{"compound": "layered LiRhO2(11-20) surface", "system": "7.6 Å thick film", "method": "HSE06", "ionization energy [eV]": 4.83}
{"compound": "Pt4AuCu(110) surface", "space_group": "P4/mmm", "system": "7.8 Å thick film", "method": "PET-OMat-S (machine-learned potential)", "surface energy [J/m²]": 1.67}
{"compound": "Mo3B4", "space_group": "Immm", "method": "rev-vdW-DF2", "density of states within about 0.4 eV of the Fermi level [states/eV per atom]": 0.415}
{"compound": "AuCu2Sn3", "space_group": "P-3m1", "system": "In substituting for Sn (site 2 of 3), 1 in 18", "method": "HSE06", "substitution energy [eV]": -0.21}
{"compound": "SrRh6Ge3Si", "space_group": "P-6m2", "system": "neutral vacant Rh site (Va_Rh) (5-fold site), 33-atom supercell", "method": "HSE06", "density of states within about 0.4 eV of the Fermi level [states/eV per atom]": 0.275}
{"compound": "Ti2Zr2Se7Te", "space_group": "Pm", "method": "rev-vdW-DF2", "formation energy [eV per atom]": -1.19}
{"compound": "CdZn3Se4", "space_group": "Pmm2", "system": "neutral vacant Se site (Va_Se) (next to 1 Cd and 3 Zn), 32-atom supercell", "method": "HSE06", "theoretical widest gap near the Fermi level [eV]": 2.227, "theoretical gap between filled and empty levels [eV]": 2.227, "measured": "CdZn3Se4 (alloy, F-43m): band gap 2.46 eV (film, 15 K, photoluminescence)"}
{"compound": "Mn2Fe4PdNi5", "space_group": "P2/m", "system": "Co substituting for Mn, 1 in 4", "method": "PBEsol", "substitution energy [eV]": -0.26}
{"compound": "PtAuCuIn", "space_group": "I-4m2", "system": "(100) surface, 9.9 Å film", "method": "LDA", "work function [eV]": 4.73}
{"compound": "Ni2AuGa", "space_group": "P4/mmm", "system": "substitutional Zn on the Ga site (Zn_Ga), substituted fraction x = 1/8", "method": "HSE06", "remark": "doubtful: the average over energy may be far from the value at the Fermi level itself, and can even change the other way", "density of states within about 0.4 eV of the Fermi level [states/eV per atom]": 0.356}
{"compound": "ScAlO3 perovskite", "space_group": "Pnma", "system": "As substituting for Sc, 1 in 8", "method": "r2SCAN", "remark": "doubtful: it includes the strain energy of another functional's geometry", "substitution energy [eV]": 7.71}
{"compound": "Heusler ZrNi2Ga", "method": "LDA (VWN)", "density of states within about 0.2 eV of the Fermi level [states/eV per atom]": 0.793, "mean Fermi velocity [10⁵ m/s]": 3.281}
{"compound": "Ga3AlSeTe5", "space_group": "Cm", "method": "PBEsol", "electron effective mass [electron masses]": 0.15}
{"compound": "RhPt", "system": "(10-11)-oriented film, ~9 Å thick ({533} of the parent cubic lattice), outermost Pt replaced by Ag", "method": "r2SCAN", "density of states within about 0.2 eV of the Fermi level [states/eV per atom]": 1.492}
{"compound": "TiBiAl2O6", "space_group": "R3", "system": "substitutional Zr on the Ti site (Zr_Ti), substituted fraction x = 1/4", "method": "BEEF-vdW", "density of states within about 0.4 eV of the Fermi level [states/eV per atom]": 0.239, "spin polarisation near the Fermi level [%]": 92.40, "net spin moment of the cell [μB]": 4, "largest spin moment on one atom [μB]": 1.111}
{"compound": "rubidium hexabromotellurate(IV)", "space_group": "I4/m", "system": "substitutional Se on the Br site (Se_Br) (1-fold site), substituted fraction x = 1/24", "method": "r2SCAN", "substitution energy [eV]": 2.23}
{"compound": "Cd3ZnSe4", "space_group": "P-43m", "system": "substitutional Al on the Zn site (Al_Zn), substituted fraction x = 1/4", "method": "rMS-RPBEl", "remark": "doubtful: it includes the strain energy of another functional's geometry", "substitution energy [eV]": 0.28}
{"compound": "Sc4PtAu3", "space_group": "Pmmm", "system": "neutral vacant Au site (Va_Au) (8-fold site), 32-atom supercell, referenced to the pure elements", "method": "PET-OMAD-S (machine-learned potential)", "formation energy [eV]": 1.76}
{"compound": "AuAlS2", "space_group": "C2/c", "method": "PBEsol", "transverse speed of sound in a polycrystal [km/s]": 2.420, "elastic Debye temperature [K]": 304.0}
{"compound": "Cr2MnZnF8", "space_group": "C2/m", "system": "neutral interstitial Li (Li_i), 24-atom supercell", "method": "HSE06", "remark": "not the ground state", "largest shift of a host atom [Å]": 2.538}
{"compound": "MnAlSi", "space_group": "P4/nmm", "system": "(001) surface, 11.4 Å film", "method": "MS-B86bl", "work function [eV]": 4.69}
{"compound": "SrY4Se5", "space_group": "C2/m", "system": "(110) surface, 7.7 Å film", "method": "HSEsol", "remark": "doubtful: it includes the strain energy of another functional's geometry", "surface energy [J/m²]": 1.00}
{"compound": "Cs3H2Br", "space_group": "P-3m1", "system": "substitutional Rb on the Cs site (Rb_Cs) (next to 6 H), substituted fraction x = 1/12", "method": "AM05", "theoretical widest gap near the Fermi level [eV]": 2.719, "theoretical gap between filled and empty levels [eV]": 2.719}
{"compound": "LaFeCoB2", "space_group": "I-4m2", "system": "neutral Fe-on-Co antisite defect (Fe_Co), 25-atom supercell, referenced to the pure elements", "method": "mBEEF", "remark": "doubtful: it includes the strain energy of another functional's geometry", "formation energy [eV]": 0.71}